Simulation summary

MgZn5S3Te3 in No. 156; r²SCAN; formation energy: -0.76 eV/atom
CaInAlCl5F in No. 1; GGA-PBEsol; calculated band gap: 3.78 eV
Mg2ScTaO6 in No. 146, +1.5% biaxial strain in the (0001) plane, other dimensions held; HSEsol; calculated smallest direct gap: 6.086 eV
ordered SnS1.25Se0.75 in No. 156; r2SCAN+D3(BJ); mean electron effective mass: 0.61 m_e
ordered SnSe0.75Te0.25 in No. 166, on the lattice of Pb4Se3Te; HISS; calculated band gap: 0.19 eV
ordered Sn0.1Ge0.3Si0.6 in No. 119, -3% uniaxial strain along [110], other dimensions held; r²SCAN; calculated smallest direct gap: 0.376 eV
Ti3TaNb2Mo3Al3 in No. 35; TPSS (remark: doubtful: it includes the strain energy of another functional's geometry); formation energy: -0.29 eV/atom
HfTi2Fe6Sn3 in No. 71; r²SCAN; formation energy: -0.05 eV/atom
ordered RbAuSe0.75S0.25 in No. 44; HSE (remark: doubtful: it includes the strain energy of another functional's geometry); energy of mixing from RbAuS and RbAuSe in the Cmcm structure: 1.272 meV/atom
BaAu2GaGe in No. 119; HSE; lowest optical phonon at the zone centre (negative if imaginary): 55.55 cm⁻¹
V3Ru in No. 223, on the lattice of V3Co; LAK (remark: doubtful: the average over energy may be far from the value at the Fermi level itself, and can even change the other way); density of states within about 0.2 eV of the Fermi level: 0.719 states/eV per atom
ordered Rb0.5Na0.5MgAs in No. 99; SG4; volume: 26.4 Å³/atom
Ti6IrSb in No. 200; optB88-vdW; transverse speed of sound in a polycrystal: 2.131 km/s; elastic Debye temperature: 280.7 K
C54 TiSi2; GGA-PBEsol; volume: 13.8 Å³/atom; vs lab value: volume 14.14 Å³/atom (diffraction)
ordered Li3Sb0.5As0.5 in No. 164, 2 + 2 superlattice; LC-ωPBE; calculated band gap: 4.84 eV
Ga3B2As4Sb in No. 44; SCAN (remark: doubtful: it includes the strain energy of another functional's geometry); formation energy: -0.02 eV/atom